Simulation summary

PBE predicts that Bi2AlRuO6 (space group R3) has a net moment of 0.10 μB per atom.

PBEsol predicts that MnFe2 (space group Fmmm) (+3% shear, axes [001] and [100]) has a net moment of 1.71 μB per atom.

PBEsol predicts that CoRh3 (space group Cmmm) has a net moment of 0.58 μB per atom.

r²SCAN predicts that Pb2NiV2O8 (space group P21/m) has a net moment of 0.00 μB per atom.

PW91 predicts that Cs2MoLiF6 (space group Fm-3m) has a net moment of 0.30 μB per atom.

rSCAN gives CoPt (space group Pm-3m) (at 4 GPa) a net moment of 1.21 μB per atom. In the lab, CoPt (tetragonal, P4/mmm) at ambient pressure shows a saturation moment per atom of 1.18 μB (low temperature).

PBEsol predicts that Zn3Mn (space group Pm-3m) (remark: not the ground state) has a net moment of 0.57 μB per atom.

PBEsol predicts that CoAuRuAl (space group Pmmm) (at 9 GPa) has a net moment of 0.57 μB per atom.

LDA gives MoFe2Al (space group I4/mmm) ((001) in-plane biaxial strain of +2.25%) a net moment of 0.00 μB per atom.

r²SCAN predicts that Cu3Sn4O12 (space group Im-3) has a net moment of 0.05 μB per atom.

rev-vdW-DF2 gives PbCr2SnO6 (space group P4mm) a net moment of 0.40 μB per atom.

r²SCAN gives Cs2Co3O4 (space group C2/c) a net moment of 0.00 μB per atom.

LDA gives MnFeNi6 (space group P4/mmm) a net moment of 1.13 μB per atom.

r2SCAN0 gives Na2H4NiSe2O10 (space group P-1) ((100) biaxial strain, ε∥ = +2%, ε⊥ = 0) a net moment of 0.11 μB per atom.

AM05 gives SrFe2PbO6 (space group P4/mmm) a net moment of 0.73 μB per atom.

r²SCAN gives YCu2Er (space group Fm-3m) (lattice fixed to that of YCu2In) a net moment of 0.73 μB per atom.

PBEsol gives La2MnAlS6 (space group P4/mmm) (remark: doubtful) a net moment of 0.37 μB per atom.

LAK predicts that FeCoNi2 (space group R-3m) has a net moment of 1.53 μB per atom.

vdW-DF-cx predicts that IrCoNiAl3 (space group P3m1) has a net moment of 0.00 μB per atom.

PBE+U gives NaMnZrO4 (space group Imma) a net moment of 0.00 μB per atom.

AM05+U predicts that La3TiAl2O9 (space group P4/mmm) (+2% biaxial strain in the (001) plane) has a net moment of 0.06 μB per atom.

LDA gives Cu2NiTi3S8 (space group R-3m) ((0001) biaxial strain, ε∥ = +1.6%, ε⊥ = 0) a net moment of 0.00 μB per atom.

WC predicts that rutile VO2 (space group P42/mnm) (+1.2% biaxial strain in the (001) plane) has a net moment of 0.33 μB per atom.

PBE predicts that CoPd3 (space group Pm-3m) (lattice fixed to that of Pd3Ir) has a net moment of 0.80 μB per atom. In the lab, unstrained CoPd3 (alloy, Fm-3m) shows a saturation moment per atom of 0.85 μB (magnetic induction).

PBE predicts that Cu2Zn3O5 (space group R3m) has a net moment of 0.06 μB per atom.

r²SCAN predicts that Ni2CuAg (space group F-43m) has a net moment of 0.22 μB per atom.

PBEsol predicts that CdMnTe2 (space group Cmmm) has a net moment of 0.00 μB per atom.

PBE predicts that Co3PdPt3 (space group R3) (lattice fixed to that of Co3PdNi3) has a net moment of 0.81 μB per atom.

PBE+U gives NaSr3VO6 (space group R-3c) a net moment of 0.00 μB per atom.

r²SCAN gives C14 Laves phase NbFe2 (ferromagnetic) a net moment of 1.47 μB per atom.

PBE predicts that Co3Pd5Ni2 (space group P3m1) (at 5 GPa) has a net moment of 0.84 μB per atom.

PBE+U predicts that Na2NiF5 (space group C2/m) has a net moment of 0.00 μB per atom.